Crystal & Symmetry & System & Functional & Result & experiment \\
\hline
CaAgP & P6_3/mmc, No. 194 & - & DFT-r2SCAN & a-axis lattice constant 4.323 Å; cell parameter along the c axis 7.727 Å; volumetric mass density 4.752 g/cm^3; mean nearest-neighbour distance 2.716 Å; average nearest-neighbor distance around Ag (CN = 3) 2.496 Å & - \\
ScCd3AlO6 & R3m & at 4 GPa & DFT-HSE06 & a-axis lattice constant 3.334 Å; cell parameter along the c axis 44.45 Å; volumetric mass density 5.881 g/cm^3; mean nearest-neighbour distance 2.037 Å; shortest bond length from Al to its first coordination sphere 1.833 Å; longest Al–X distance (X = first-shell neighbor) 1.925 Å & - \\
Mg2Y & I4/mmm, No. 139 & - & DFT-PBEsol & a-axis lattice constant 3.356 Å; cell parameter along the c axis 13.48 Å; volumetric mass density 3.008 g/cm^3; mean nearest-neighbour distance 3.208 Å & - \\
NbAuZn2 & Cmmm, No. 65 & - & DFT-r2SCAN & a-axis lattice constant 4.101 Å; unit cell dimension b 4.073 Å; cell parameter along the c axis 7.556 Å; volumetric mass density 11.07 g/cm^3; mean nearest-neighbour distance 2.756 Å; average nearest-neighbor distance around Au (CN = 12) 2.790 Å & - \\
HgP2 & Pna21 & - & DFT-r2SCAN & a-axis lattice constant 9.875 Å; unit cell dimension b 5.444 Å; cell parameter along the c axis 5.149 Å; volumetric mass density 6.300 g/cm^3; mean nearest-neighbour distance 2.284 Å & - \\
Ag2HgSnS2TeSe & P1 & - & DFT-r2SCAN & a-axis lattice constant 5.962 Å; unit cell dimension b 5.997 Å; cell parameter along the c axis 7.433 Å; volumetric mass density 6.076 g/cm^3; mean nearest-neighbour distance 2.539 Å & - \\
TiAu2 & I4/mmm, No. 139 & - & DFT-r2SCAN & a-axis lattice constant 3.434 Å; cell parameter along the c axis 8.582 Å; volumetric mass density 14.50 g/cm^3; mean nearest-neighbour distance 2.808 Å; average nearest-neighbor distance around Ti (CN = 10) 2.823 Å & a = 3.419, c = 8.514 Å (C11b) \\
Sc3Te2Se & P-3m1, No. 164 & -4.5% strain applied along the [0001] axis & DFT-r2SCAN & a-axis lattice constant 4.120 Å; cell parameter along the c axis 9.563 Å; volumetric mass density 5.540 g/cm^3; mean nearest-neighbour distance 2.816 Å; shortest bond length from Se to its first coordination sphere 2.719 Å; longest Se–X distance (X = first-shell neighbor) 2.719 Å & - \\
YAsTe & P4/nmm & at 3 GPa & DFT-PBEsol & a-axis lattice constant 3.976 Å; cell parameter along the c axis 8.800 Å; volumetric mass density 6.956 g/cm^3; mean nearest-neighbour distance 2.938 Å; shortest bond length from As to its first coordination sphere 2.812 Å; longest As–X distance (X = first-shell neighbor) 2.988 Å & - \\
antifluorite Na2O & - & - & DFT-PBEsol & a-axis lattice constant 5.529 Å; volumetric mass density 2.435 g/cm^3; mean nearest-neighbour distance 2.394 Å; average nearest-neighbor distance around O (CN = 8) 2.394 Å & a = 5.55 Å (295 K), density 2.395 g/cm³ \\
BaBiO3 & R3, No. 146 & - & DFT-HSE06 & a-axis lattice constant 6.093 Å; cell parameter along the c axis 16.85 Å; volumetric mass density 7.252 g/cm^3; mean nearest-neighbour distance 2.237 Å & BaBiO3 (orthorhombic): density 7.88 g/cm³ \\
Mg2OS & Pmmn, No. 59 & at p = 6 GPa & DFT-r2SCAN & a-axis lattice constant 3.438 Å; unit cell dimension b 3.939 Å; cell parameter along the c axis 7.715 Å; volumetric mass density 3.073 g/cm^3; mean nearest-neighbour distance 2.110 Å; shortest bond length from S to its first coordination sphere 2.486 Å & - \\
Ta3Ru4Cu & Pmmm, No. 47 & +1.5% strain applied along the [001] axis & DFT-r2SCAN & a-axis lattice constant 3.206 Å; unit cell dimension b 4.301 Å; cell parameter along the c axis 8.761 Å; volumetric mass density 13.89 g/cm^3; mean nearest-neighbour distance 2.630 Å; shortest bond length from Cu to its first coordination sphere 2.682 Å & - \\
LaIr2B2N & I4/mmm, No. 139 & +0.8% strain applied along the [001] axis & DFT-r2SCAN & a-axis lattice constant 3.882 Å; cell parameter along the c axis 10.21 Å; volumetric mass density 12.06 g/cm^3; mean nearest-neighbour distance 1.939 Å; shortest bond length from N to its first coordination sphere 1.485 Å; longest N–X distance (X = first-shell neighbor) 1.485 Å & - \\
ZnMg3S3Se & R3m, No. 160 & - & DFT-r2SCAN & a-axis lattice constant 3.999 Å; cell parameter along the c axis 39.38 Å; volumetric mass density 2.864 g/cm^3; mean nearest-neighbour distance 2.423 Å; shortest bond length from Se to its first coordination sphere 2.515 Å; longest Se–X distance (X = first-shell neighbor) 2.568 Å & - \\
La2O2BrI & P4mm, No. 99 & - & rev-vdW-DF2 & a-axis lattice constant 4.132 Å; cell parameter along the c axis 8.325 Å; volumetric mass density 6.035 g/cm^3; mean nearest-neighbour distance 2.716 Å & - \\